SnGaTi6 (P-6m2) | PBEsol | theoretical density: 5.950 g/cm^3 | average distance from each atom to its closest neighbor: 2.844 Å | lattice parameter along the a axis: 5.738 Å | lattice constant c: 4.656 Å | average distance from the Ti site to its 12 nearest neighbors: 2.864 Å
α-GaN | PBEsol | G_H: 107.2 GPa | modulus of elasticity (Hill average): 270.3 GPa | stiffness matrix element C11: 344.4 GPa | stiffness matrix element C12: 128.2 GPa | stiffness matrix element C13: 92.79 GPa; vs observed: shear modulus 121 GPa (hexagonal, Voigt average of measured single-crystal stiffnesses), Young's modulus 287 GPa (wurtzite), C11 390 GPa (single crystal, 300 K), C12 145 GPa (single crystal, 300 K), C13 108 GPa (wurtzite)